corundum-type diindium trisulfide by DD-RSH-CAM -> computed widest gap near the Fermi level 1.383 eV, computed gap between filled and empty levels 1.383 eV [experiment: In2S3 (β, I41/amd): band gap = 2.1 eV (indirect)]
GaInS3 (P6_1, no. 169), Pb substitutional on In, substitution level 1/6 by GGA-PBEsol -> computed widest gap near the Fermi level 1.306 eV, computed gap between filled and empty levels 0.000 eV [experiment: undoped GaInS3 (P61): band gap = 2.73 eV (imaging spectroscopic ellipsometry)]